Computed values

Compound & Space group & System & Method & Remark & Result & experimental value \\
\hline
silver subfluoride (Ag2F) & P-3m1 & (11-20) surface, 7.4 Å film & DFT (r2SCAN) & - & specific surface energy 0.79 J/m^2 & - \\
MnSn2 & I4/mcm & - & DFT-PBE & - & theoretical Eg 0.00 eV & - \\
AlB2-type MgB2 & P6/mmm & Cd substituting for Mg, 1 in 8 & DFT-PBE & - & ΔE_sub 2.07 eV & - \\
Ge2 N2 O1(010) & Cmc21 & 8.8 Å film & DFT-PBE & - & electron affinity 5.02 eV & - \\
ordered Mg0.4Zn0.6O & R3m & neutral native Mg interstitial (Mg(i)), 30-atom cell, from the pure elements & PW91 & doubtful: it includes the strain energy of another functional's geometry & defect formation energy 0.71 eV & - \\
Mo2 Re1 S4 Ta1 Te4 & Pm & - & SevenNet-0 (machine-learned potential) & doubtful: it includes the strain energy of another functional's geometry & excess enthalpy over a mechanical mixture of Pm Mo3ReS4Te4 and Pm Ta3ReS4Te4 -11.59 meV per atom & - \\
Hg1 N2 Si1(11-20) & P3m1 & 4.7 Å film & DFT (r2SCAN) & doubtful: the cells may differ in a second way, such as a distortion that only some of them made, so their differences needn't come from the stated change & ionization potential 6.08 eV & - \\
diaspore (HAlO2) & Pnma & (010) surface, 5.7 Å film & HSE06@PBE & - & theoretical Eg 6.20 eV & - \\
scheelite-type PbWO4 & I41/a & - & DFT-PBEsol & - & theoretical direct gap Eg,dir 3.276 eV & optical gap = 3.8 eV (Urbach fit of room-temperature absorption edge) \\
Au3AsS3 & R3c & Zn substituting for As, 1 in 4 & DFT-PBEsol & doubtful & total magnetic moment per cell 0.022 μ_B; highest spin moment of any atom 0.001 μ_B & - \\
w-BN(11-20) & - & 5.1 Å film & DFT (r2SCAN) & - & electron affinity 2.27 eV & BN (cubic, F-43m): electron affinity = -0.3 eV \\
C1 Si4 Sn3 & Pmm2 & - & GFN1-xTB (tight binding) & - & cell volume per atom 21.1 Å³ per atom & - \\
Ge2 S3 Sn2 Te3 & P21 & - & GLLB-SC & - & conduction-band effective mass 0.45 m_0 & - \\
ordered Hf0.75Zr0.25O2 & P-42m & - & DFT (r2SCAN) & - & lattice constant a 5.067 Å; unit cell dimension c 5.210 Å & - \\
In6 P5 Sb1 & Pm & - & DFT-PBE & - & lattice constant a 7.448 Å; unit cell dimension b 4.286 Å; unit cell dimension c 10.52 Å & - \\
C2 Pb1 Si1(11-20) & P3m1 & 5.1 Å film & hybrid DFT (HSE06) & - & theoretical Eg 0.79 eV & - \\
Sn3Si & P3m1 & - & DFT-PBE & - & formation energy from the elements 0.15 eV per atom & - \\
Al5 As2 Ga1 Sb4 & C2 & - & DFT (LDA) & - & lattice constant a 5.962 Å; unit cell dimension b 17.88 Å; unit cell dimension c 5.961 Å & - \\
Bi3 Sb1 Se1 Te5 & - & 2D form & DFT-PBEsol & doubtful & electron affinity 4.59 eV & - \\
ordered TaAs0.5P0.5(010) & Imm2 & 10.2 Å film & DFT-PBEsol & - & density of states within about 0.2 eV of the Fermi energy 0.523 states/eV per atom & - \\
Mg1 O6 P1 V1 & Cm & - & DFT (LDA) & - & cell volume per atom 11.2 Å³ per atom & - \\
ordered W0.25Mo0.75(100) & C2/m & 13.3 Å film & DFT-PBEsol & doubtful & density of states within about 0.2 eV of the Fermi energy 0.742 states/eV per atom & - \\
Al3VO6 & R-3 & - & AM05 & - & net magnetization 0.20 μB/atom & - \\
Cl1 Li1(10-10) & P63mc & 3.4 Å film & DFT-PBE & - & mean NN distance 2.284 Å; film thickness measured between the outermost atomic centers 1.417 Å; shortest interatomic contact 2.284 Å & - \\
ordered Sc0.5In0.5N & Pmmn & - & DFT-PBE & doubtful: it includes the strain energy of another functional's geometry & formation energy from the elements -0.74 eV per atom & - \\
Ag2 I3 Tl1 & Cmcm & Se substitutional on I (Se(I)) (2-fold site), 1 in 12 & PW91 & - & total magnetic moment per cell 1 μ_B; highest spin moment of any atom 0.399 μ_B & - \\
Hf2ZrTiO8 & Pm & neutral O vacancy (next to 1 Ti), 24-atom cell, from the pure elements & MACE-MPA-0 (machine-learned potential) & - & defect formation energy 5.46 eV & - \\
Lu1 S1 & - & film, in (001) orientation,, about 11 Å thick, with Zr for the outermost Lu & DFT-PBEsol & - & electron work function 3.25 eV & - \\
ordered Sn0.5Ge0.5S(010) & Cm & 7.9 Å film & PET-OMAD-S (machine-learned potential) & - & specific surface energy 0.24 J/m^2 & - \\
As2 Mo1 Nb1(100) & Imm2 & 8.3 Å film & DFT (r2SCAN) & doubtful: it includes the strain energy of another functional's geometry & specific surface energy 2.04 J/m^2 & - \\
Mg1 P2 Sn1 & I-42d & neutral Sn vacancy (V(Sn)), 32-atom cell & DFT-PBEsol & - & total magnetic moment per cell 2 μ_B; highest spin moment of any atom 0.386 μ_B & - \\
Hf1 O2(001) & Pbca & 5.1 Å film & DFT-PBE & - & ionization potential 7.13 eV & - \\